compound, space group, system, method, remark, result, measured
delafossite AlAgO2, R-3m, -, AM05, -, calculated widest gap near the Fermi level 1.477 eV; calculated gap between filled and empty levels 1.477 eV, "band gap 3.2 eV (3-layer polytype, powder, diffuse reflectance)"
(10-10)-oriented hexagonal NiScMg surface, P-62m, 6.1 Å film, DFT-PBEsol, -, work function 3.38 eV, -
orthorhombic TiCrAgS4, I212121, "neutral Ag antisite on the Cr site, 28-atom cell, from the pure elements", DFT-r2SCAN, -, defect formation energy 3.40 eV, -
(100)-oriented tetragonal Fe7Mn surface, I4/mmm, 5.9 Å film, DFT-r2SCAN, -, net moment 2.94 μB/atom, -
(010)-oriented monoclinic KCl2 surface, C2/m, 8.6 Å film, DFT-PBEsol, -, electron affinity 4.25 eV, -
tetragonal InLa2Si2, P4/mbm, "Bi at the Si position, 1 in 12", N12, doubtful: it includes the strain energy of another functional's geometry, substitution energy 0.79 eV, -
(001)-oriented monoclinic MnGeO3 surface, C2/c, 5.2 Å film, DFT-PBEsol, not the ground state, ionization energy 4.56 eV, -
Sr2H3NO6, P-62m, "Si substituting for N, 25% Si", DFT-PBEsol, -, net spin moment of the cell 1 μB; largest spin moment on one atom 0.059 μB, -